* CdI2-type VI₂: r2SCAN+D3(BJ) largest atomic spin magnetic moment 2.816 μB
* CeSeH [P6₃/mmc]: HSE06 hybrid DFT largest atomic spin magnetic moment 0.971 μB
* RuLaBa₂O₆ [R3̄]: r2SCAN meta-GGA (remark: not the ground state) largest atomic spin magnetic moment 1.820 μB; vs measured: RuLaBa2O6 (P-1): ordered moment = 1.96 μB (powder, for Ru, neutron diffraction)
* SnNiF₆ [R3̄]: r2SCAN+SOC largest atomic spin magnetic moment 1.790 μB, largest single-atom μ_orb (magnitude) 0.089 μB
* MnCu₂I₄ [I4̄2m], lattice fixed to that of Cu₂CoI₄: HISS largest atomic spin magnetic moment 4.672 μB
* alpha-O [C2/m], under an applied pressure of 4.5 GPa: MN15-L largest atomic spin magnetic moment 0.838 μB
* NiSr₂BaO₄ [C2/c], under an applied pressure of 7.5 GPa: HSE06 hybrid DFT largest atomic spin magnetic moment 1.482 μB
* CuKCs₂F₆ double perovskite, (111)-plane biaxial strain: -2.4%, cell clamped out of plane: HSE12 largest atomic spin magnetic moment 1.354 μB, E(ε) − E(0) 5.928 meV atom⁻¹, mean in-plane stress σ∥ (positive = tensile) -2.324 GPa
* Fr2MoCuI6 [Fm-3m]: BEEF-vdW (remark: not the ground state) largest atomic spin magnetic moment 2.553 μB
* MnHg₂MgTe₄ [P4̄m2]: TPSS (remark: not the ground state) largest atomic spin magnetic moment 4.333 μB
* magnetite (Fe₃O₄), under an applied pressure of 10 GPa: AM05 (remark: doubtful: the run may have ended in a false, metastable or unconverged electronic or spin state) largest atomic spin magnetic moment 3.483 μB; vs measured: Fe3O4 (Fd-3m) at ambient pressure: ordered moment = 3.6 μB (single crystal, for Fe, 298 K, B (octahedral) site, possibly 1.2% Ti, room temperature uncertain)
* FeAgS₂ [I4̄]: r2SCAN+rVV10 largest atomic spin magnetic moment 3.452 μB